{"formula": "ordered Hf0.75Ti0.25O2", "sg": "P2/m, monoclinic", "xc": "PET-MAD-S 1.6 (machine-learned potential)", "cell volume per atom [Å³ per atom]": 12.0}
{"formula": "Cd3Zn3S5Se", "sg": "Pmm2, orthorhombic", "xc": "RPBE", "remark": "doubtful", "density of states within about 0.4 eV of the Fermi energy [states/eV per atom]": 0.076}
{"formula": "WMoS4", "case": "sheet", "xc": "PBEsol", "mean distance to the closest neighbouring atom [Å]": 2.394, "vertical height h between the lowest and highest atoms [Å]": 3.126, "cell parameter a [Å]": 3.143, "lattice constant b [Å]": 5.446, "average S-site bond length (3 nearest neighbors) [Å]": 2.395}
{"formula": "CSi3O8", "sg": "Cmmm, orthorhombic", "xc": "GW (G₀W₀@PBE)", "computed minimum direct energy gap [eV]": 4.147}
{"formula": "RbMnFeF6", "sg": "C2/c, monoclinic", "xc": "r2SCAN", "largest on-site spin moment [μ_B]": 4.570}
{"formula": "B2AsSb", "sg": "P3m1", "case": "-0.8% biaxial strain in the (0001) plane", "xc": "PW91", "lowest q = 0 optical phonon frequency ν_opt (minus sign if imaginary) [cm^-1]": 107.2}
{"formula": "K2NiF4-type Ba2ZrS4", "case": "+0.5% biaxial strain in the (001) plane", "xc": "PBEsol", "computed minimum direct energy gap [eV]": 0.627}
{"formula": "PbCd4S5", "sg": "C2/m, monoclinic", "xc": "SevenNet-l3i5 (machine-learned potential)", "lowest q = 0 optical phonon frequency ν_opt (minus sign if imaginary) [cm^-1]": 43.61}
{"formula": "Na2SnCSbO7", "sg": "P21/m", "xc": "MACE-MPA-0 (machine-learned potential)", "cell volume per atom [Å³ per atom]": 15.5}
{"formula": "WMoS2Se2", "case": "ultrathin sheet", "xc": "rev-vdW-DF2", "lowest q = 0 optical phonon frequency ν_opt (minus sign if imaginary) [cm^-1]": 115.1}
{"formula": "SnGeSi2O8", "sg": "P1, triclinic", "case": "+0.75% uniaxial strain along [001]", "xc": "PBEsol", "remark": "doubtful", "m_h* (harmonic average over directions) [mₑ]": 5.127}
{"formula": "CdZn2Te3", "sg": "Imm2, orthorhombic", "xc": "PBE", "computed energy band gap [eV]": 0.82}
{"formula": "sphalerite-type cadmium telluride", "case": "+1% biaxial strain in the (110) plane, other dimensions held", "expt.": "unstrained CdTe (F-43m): highest zone-centre phonon = 141 cm⁻¹ (Raman scattering)", "xc": "PET-OMAD-S (machine-learned potential)", "remark": "without LO-TO splitting", "highest-frequency Γ mode without LO–TO splitting [cm^-1]": 139}
{"formula": "Ge2SSe3", "sg": "C2", "case": "+1.6% uniaxial strain along [001]", "xc": "PBE", "cell parameter a [Å]": 11.06, "lattice constant b [Å]": 6.112, "cell length c [Å]": 6.048, "mass per unit volume [g/cm³]": 3.958, "mean distance to the closest neighbouring atom [Å]": 2.332, "shortest center-to-vertex distance in the Ge coordination polyhedron [Å]": 2.266}
{"formula": "cubic barium stannate", "expt.": "volume = 13.87 Å³/atom (diffraction)", "xc": "PBE", "cell volume per atom [Å³ per atom]": 14.6}
{"formula": "Pt3CoSi4", "sg": "Pm", "xc": "PBEsol", "formation energy from the elements [eV per atom]": -0.74}